Formula  Symmetry  System  Method  Remark  Result  observed
beta-TiAl2O5  -  uniaxially strained by +2% along [001], zero transverse strain  rigid-ion Morse (force field)  doubtful: it relaxed to a cell whose proportions differ from the given one's by over 8%  strain energy Es 2.815 meV/atom; uniaxial stress σ (positive in tension) 4.220 GPa  -
Ti3C2Al MAX phase  -  -  LDA+SOC  -  DOS within ~0.4 eV of EF 0.334 states/eV per atom  -
SrBaO4  Pmmn, orthorhombic  superlattice with 2/2 periodicity  MACE-MPA-0 (machine-learned potential)  -  E_form -2.02 eV/atom  -
ZnHgSeTe  R3m, rhombohedral  -  DFT-PBEsol  without LO-TO splitting  maximum zone-center phonon frequency (no LO-TO splitting) 216 cm-1  -
Ti3C2  R-3c, rhombohedral  -  DFT-PBEsol  -  volume per atom 11.7 Å³ per atom  -
Al2GaScN4  Cmmm, orthorhombic  -0.75% uniaxial deformation along [100]  DFT-r2SCAN  -  strain energy Es 0.684 meV/atom; uniaxial stress σ (positive in tension) -3.135 GPa  -
Mo8W2NbTa  P-1, triclinic  +2.4% biaxial strain in (100), no Poisson relaxation  DFT-r2SCAN  without LO-TO splitting  maximum zone-center phonon frequency (no LO-TO splitting) 263 cm-1  -
PdHf3  P4/mmm, tetragonal  -  DFT-r2SCAN  -  DOS within ~0.4 eV of EF 0.933 states/eV per atom; frequency of the highest optical mode at Γ in the computed cell 155.3 cm-1  -
NbMoSi2  P3m1  -  PET-OMat-S (machine-learned potential)  -  incompressibility 169 GPa  -
TiHf2GeO8  C222, orthorhombic  -  SCAN+rVV10  -  volume per atom 12.3 Å³ per atom  -
2H-InAs  -  -1.6% uniaxial deformation along [0001]  DFT-r2SCAN  without LO-TO splitting  maximum zone-center phonon frequency (no LO-TO splitting) 214 cm-1  InAs (P63mc): highest zone-centre phonon = 217.2 cm⁻¹ (nanostructure, 78 K, Raman scattering)
VRb2Cl3F  Immm, orthorhombic  +1.6% uniaxial deformation along [001]  DFT-r2SCAN  not the ground state; without LO-TO splitting  maximum zone-center phonon frequency (no LO-TO splitting) 367 cm-1  -
MoZnF6  R-3, rhombohedral  -  DFT-PBEsol  -  volume per atom 13.6 Å³ per atom  -
CCl4  I-42m, tetragonal  -  DD-r2SCANH  -  theoretical band gap 8.73 eV  -
ZrHgAg2S2TeSe  P1, triclinic  -  MACE-MPA-0 (machine-learned potential)  -  VRH shear modulus G 8.07 GPa; polycrystalline Young's modulus (Hill) 22.36 GPa; VRH Poisson's ratio 0.386; polycrystalline P-wave velocity 2.780 km s⁻¹; transverse elastic wave velocity in the polycrystal 1.198 km s⁻¹; Debye temperature from elastic wave velocities 131.6 K  -
Cs2TeBr4I2  I4/mmm  -  DFT-r2SCAN  -  calculated density 4.356 g/cm^3; avg. NN distance rNN 3.062 Å; a-axis length 8.105 Å; unit-cell edge length c 11.22 Å; average of the 8 shortest interatomic distances from the Cs site 4.013 Å  -
Cs2RbNa3As2  R-3m  -  DFT-r2SCAN  -  volume per atom 40.2 Å³ per atom  -
thortveitite-type Sc2Si2O7  -  at a pressure of 3 GPa  DD-RSH-CAM  -  theoretical band gap 8.74 eV  -
BaAg2Cl8  I422  -  DFT-PBEsol  -  incompressibility 15 GPa  -
Ga2InYN4  I-4, tetragonal  -  PET-OMat-S (machine-learned potential)  -  lowest zone-centre optic mode frequency (negative when imaginary) 140.2 cm-1  -
Pb5Sn3O12  P1, triclinic  +0.5% biaxial strain parallel to (001)  DFT-PBEsol  -  volume per atom 14.8 Å³ per atom  -
IrPS  Pmn21, orthorhombic  -  DFT (LDA)  -  theoretical direct gap Eg,dir 1.506 eV  -
CeSeH  P63/mmc, hexagonal  -  WC  -  net magnetization 0.32 μB/atom  -
AgMoZr2  P4/mmm, tetragonal  -  DFT-HSE06  -  theoretical band gap 0.00 eV  -
SnZnCu2S3Se  P1, triclinic  uniaxially strained by +2% along [010], zero transverse strain  r2SCANh  -  theoretical direct gap Eg,dir 0.955 eV  -
AlGa3Sb2As2  Fmm2, orthorhombic  -  PET-OMat-S (machine-learned potential)  -  Debye temperature from elastic wave velocities 288.9 K  -
YSH  P63/mmc, hexagonal  +2% biaxial strain parallel to (11-20)  SCAN0  -  theoretical direct gap Eg,dir 3.876 eV; strain energy Es 7.011 meV/atom; average in-plane stress (σxx + σyy)/2 (tensile > 0) 4.114 GPa  -
HfZnO3  R3c, rhombohedral  -  r2SCAN+D3(BJ)  without LO-TO splitting  maximum zone-center phonon frequency (no LO-TO splitting) 765 cm-1  -
SnWV6  Pm-3, cubic  -  PBEsol+DMFT  -  largest lasting magnetic moment of any d shell in the paramagnetic regime 0.205 μ_B; largest equal-time local magnetic moment of any d shell 1.895 μ_B; effective mass enhancement 1.272  -
BTeF  Amm2  -  rVV10  -  lowest zone-centre optic mode frequency (negative when imaginary) 57.83 cm-1  -
AlIn5As6  P3m1, trigonal  -1.5% uniaxial deformation along [1-100]  DFT-HSE06  -  theoretical band gap 0.64 eV  -
InGa3Sb4Se4  Cm  -  HSE06+D3(BJ)  -  theoretical band gap 1.34 eV  -